Simulation summary

α′-Ag3In by r2SCAN -> volume 18 Å³/atom [experiment: volume = 17.79 Å³/atom (diffraction)]
ordered Hf0.5Zr0.5NiSn in P-4m2, #115 by PET-OMAD-S (machine-learned potential) -> volume 19 Å³/atom
hcp Re by PBE+rVV10L -> volume 15 Å³/atom [experiment: volume = 14.71 Å³/atom (diffraction)]
KH in Fm-3m by r2SCAN+rVV10 -> volume 22 Å³/atom [experiment: volume = 23.15 Å³/atom (diffraction)]
Ta3Sn in Pm-3n, #223 by PBE -> volume 19 Å³/atom [experiment: volume = 18.36 Å³/atom (diffraction)]
MgCd2Se3 in P3m1, #156 by PBEsol -> volume 28 Å³/atom
AlAs by PBEsol -> volume 23 Å³/atom [experiment: volume = 22.67 Å³/atom (diffraction)]
NiSe2 in Pa-3, #205 by PBE -> volume 17 Å³/atom [experiment: volume = 17.67 Å³/atom (diffraction)]
Nowotny–Juza LiZnAs by PBEsol+D3 -> volume 16 Å³/atom
ordered In0.5Al0.5N in R3m, #160, (0001) biaxial strain, ε = +1.6% by PBEsol -> volume 13 Å³/atom
Ir2RhAg in P3m1, #156 by PET-OMat-S (machine-learned potential) -> volume 15 Å³/atom
In2AlN3 in Imm2, #44 by PET-OMat-S (machine-learned potential) -> volume 14 Å³/atom
Li2AgIn in F-43m, #216 by PBEsol -> volume 17 Å³/atom [experiment: volume = 17.74 Å³/atom (diffraction)]
Y3ScSb4 in Pm-3m, #221 by PET-OMAD-S (machine-learned potential) -> volume 28 Å³/atom
GaP by PBE+rVV10L -> volume 21 Å³/atom [experiment: volume = 20.24 Å³/atom (diffraction)]
HfPtSi in F-43m, #216, (111) biaxial strain, ε = +1.5% by RPBE -> volume 20 Å³/atom [experiment: unstrained HfPtSi (Pnma): volume = 15.91 Å³/atom (diffraction)]
ordered BaTe0.25S0.75 in Pm-3m, #221 by revPBE -> volume 37 Å³/atom
Nb, (001) biaxial strain, ε = +1.5% by EAM (force field) -> volume 18 Å³/atom [experiment: unstrained Nb (Im-3m): volume = 18.56 Å³/atom (diffraction)]
ordered In0.25Al0.75P in P-43m, #215 by WC -> volume 22 Å³/atom
WSi in P-6m2, #187 by LDA -> volume 14 Å³/atom
ordered GeS0.5Te0.5 in R3m, #160, (0001) biaxial strain, ε = -0.75% by LDA -> volume 22 Å³/atom
GaN, (11-20) biaxial strain, ε = +1.6% by PET-OMat-S (machine-learned potential) -> volume 12 Å³/atom [experiment: unstrained GaN (P63mc): volume = 11.52 Å³/atom (diffraction)]
half-Heusler MgNiSb by LAK -> volume 19 Å³/atom
LiAsF6 in R-3, #148 by PET-MAD-S 1.6+D3(BJ) (machine-learned potential) -> volume 11 Å³/atom
rocksalt SnS by rev-vdW-DF2 -> volume 26 Å³/atom [experiment: volume = 24.39 Å³/atom (diffraction)]
Ag in Fm-3m by r2SCAN -> volume 17 Å³/atom [experiment: volume = 17.05 Å³/atom (293 K, diffraction)]
ordered In0.5Ga0.5N in P3m1, #156, (0001) biaxial strain, ε = -1% by PBEsol -> volume 13 Å³/atom
wurtzite InSb in P6_3mc, #186, relaxed from Cmc2_1 by r2SCAN+rVV10 -> volume 35 Å³/atom [experiment: InSb (F-43m): volume = 34.12 Å³/atom (diffraction)]
rocksalt ScN, under uniaxial strain of +0.8% in the [110] direction by PBEsol -> volume 11 Å³/atom [experiment: unstrained ScN (Fm-3m): volume = 11.46 Å³/atom (diffraction)]
fluorite-type SrCl2, at 3 GPa by PET-OMat-S (machine-learned potential) -> volume 27 Å³/atom [experiment: SrCl2 (Fm-3m) at ambient pressure: volume = 28.23 Å³/atom (diffraction)]
rocksalt SrS, under uniaxial strain of +2.4% in the [111] direction by PET-OMAD-S (machine-learned potential) -> volume 27 Å³/atom [experiment: unstrained SrS (Fm-3m): volume = 27.14 Å³/atom (diffraction)]
half-Heusler TiCoSb, (001) biaxial strain, ε = +2.4% by PET-OMAD-S (machine-learned potential) -> volume 17 Å³/atom